Simulation summary

formula & symmetry & system & method & average volume per atom [A^3/atom] & experimental value \\
\hline
triclinic GaSe2S4Cl3 & P-1 & - & r2SCAN+D4 & 27.8 & - \\
double perovskite Sr2AlTaO6 & Fm-3m & - & DFT (PBE) & 12.1 & - \\
monoclinic LiCuNiF5 & C2/c & - & r2SCAN+U & 12.8 & - \\
orthorhombic CsCr2OS2 & Pmma & - & r2SCAN+rVV10 & 19.4 & - \\
orthorhombic Li5Sn & Immm & - & r2SCAN meta-GGA & 17.7 & - \\
hexagonal Mn3FeGaS6 & P63 & - & HSE06 hybrid DFT & 23.1 & - \\
ZrNb2O6 & P42/mnm & - & DFT (PBE) & 12.4 & - \\
trigonal Hf2SnS6 & P-3m1 & no spin & DFT (PBE) & 26.8 & - \\
tetragonal Mn2PtSn & I-4m2 & - & DFT (PBE) & 15.8 & - \\
monoclinic NaAgCu2O4 & C2/m & - & r2SCAN+rVV10 & 11.4 & - \\
Cu2Al2SeS3 & C2 & - & r2SCAN+rVV10 & 18.9 & - \\
Bi2O3 & I-43d & no spin & r2SCAN meta-GGA & 21.9 & Bi2O3 (P-421c): volume 16.91 Å³/atom (diffraction) \\
tetragonal LuBiO2I2 & P4mm & - & r2SCAN+rVV10 & 23.5 & - \\
rhombohedral GdTiN2 & R-3m & - & r2SCAN meta-GGA & 12.0 & - \\
ScIn & Pm-3m & - & DFT (PBE) & 22.6 & - \\
CaCl2-type PtO2 & - & - & DFT (PBE) & 11.1 & - \\